DFT results

Sc₂GaSbSeTe₅ (Pm) / SevenNet-0 (machine-learned potential) / volume: 32.0 Å³/atom
Hf₄SeS₃Te₄, 2D slab / DFT-HSE06 (remark: doubtful: it includes the strain energy of another functional's geometry) / energy of mixing from HfSeTe and HfSTe as such sheets: -2.742 meV/atom
tsumoite (bismuth monotelluride), Te-site Se (Se_Te) (site 2 of 3), 16.7% Se doping / DFT (LDA) / calculated gap between filled and empty levels: 0.169 eV
nevskite (BiSe) (P-3m1), Pb substituting for Bi (site 1 of 3), 1 in 18 / PBE0 (remark: doubtful) / net spin moment of the cell: 0.008 μB / largest spin moment on one atom: 0.001 μB
ordered GaSe₀.₇₅S₀.₂₅ (P3m1), neutral vacant Se site (Va_Se) (site 1 of 3), 32-atom cell, chemical potentials of the pure elements / PBE+D3(BJ) / formation energy: 2.78 eV
InSbSe₂Te, 2D slab / DFT-PBE (remark: doubtful) / ionization energy: 5.29 eV
silicon diselenide (Ibam) / PBE+D3(BJ) / lattice constant a: 5.859 Å / lattice constant b: 9.485 Å / lattice constant c: 5.838 Å; vs measured: a = 6.003 Å (quoted from Pearson's Handbook, on the paper's own axes)
CuAgCl₂ (P3m1) / DFT-HSE06 / calculated smallest direct gap: 2.043 eV
TiZrHf₆O₁₆ (Amm2) / DFT-PBE (remark: doubtful) / hole mass (harmonic mean over directions): 1.650 m_e
cubic zirconium nitride / DFT-PBE / volume: 12.1 Å³/atom; vs measured: volume 11.99 Å³/atom (diffraction)
Mg3Ag (Immm) / MACE-MPA-0 (machine-learned potential) / volume: 20.4 Å³/atom
W4SeS7, neutral S vacancy (site 3 of 3) in a sheet, 36-atom cell, from the pure elements / DFT-PBEsol / formation energy: 3.18 eV
(112̄0)-oriented Mg₂AsCl surface (R3m), 6.5 Å thin film / SCAN (remark: doubtful: it includes the strain energy of another functional's geometry) / surface energy: 0.30 J/m2
NiFe₃ (Fm3̄m) / DFT-r2SCAN / density of states within about 0.4 eV of the Fermi level: 0.755 states/eV per atom / spin polarisation near the Fermi level: -63.85 % / shear modulus (Hill average): 90.48 GPa / Young's modulus (Hill average): 233.4 GPa / largest spin moment on one atom: 2.998 μB / Poisson's ratio (Hill average): 0.290
In2GaP2As (Imm2), (100) surface, 4.2 Å film / DFT-PBE / mean distance to the nearest neighbour: 2.419 Å / distance between the film's outermost nuclei: 2.872 Å / shortest distance between two atoms: 2.354 Å
GeSi₂N₄ (P2₁/m) / PBE0@PBE / calculated band gap: 5.96 eV